* Cr3P [Pm-3n]: r2SCAN meta-GGA formation enthalpy -0.18 eV/atom; vs observed: Cr3P (I-4): formation enthalpy -184.2 kJ/mol (powder, 298.15 K, Knudsen effusion and DSC)
* Na2MnHfS4 [P2/m]: r2SCAN meta-GGA formation enthalpy -1.54 eV/atom
* F6PaTl [R-3m]: r2SCAN meta-GGA formation enthalpy -3.53 eV/atom
* Be13Sr [Fm-3c]: r2SCAN meta-GGA formation enthalpy -0.06 eV/atom
* I6Rb2SnV [Fm-3m]: r2SCAN+U+rVV10 formation enthalpy -1.01 eV/atom
* I6KLiSr2 [R3]: r2SCAN+rVV10 formation enthalpy -1.74 eV/atom
* Al3BaSr2Zn6 [P4/mmm]: r2SCAN meta-GGA formation enthalpy -0.19 eV/atom
* AsHfPTi [P-3m1]: r2SCAN meta-GGA formation enthalpy -1.29 eV/atom
* NbV6Sn6 [P6/mmm]: r2SCAN meta-GGA formation enthalpy -0.13 eV/atom
* Mn3Si12V17 [Amm2]: r2SCAN meta-GGA formation enthalpy -0.58 eV/atom
* SrCaCu2F8 [I-4]: r2SCAN meta-GGA formation enthalpy -2.98 eV/atom
* Ta2Nb3Mo2 [C2/m]: r2SCAN meta-GGA formation enthalpy -0.09 eV/atom
* AgIn4Zr5 [P4/mmm]: r2SCAN meta-GGA formation enthalpy -0.35 eV/atom
* C19H15BrO3 [P-1]: r2SCAN+rVV10 formation enthalpy -0.12 eV/atom
* Y(HSeO3)(SeO3)·2H2O [P2_12_12_1]: r2SCAN+rVV10 formation enthalpy -1.50 eV/atom
* Rh4ScZn3 [R-3m]: r2SCAN meta-GGA formation enthalpy -0.64 eV/atom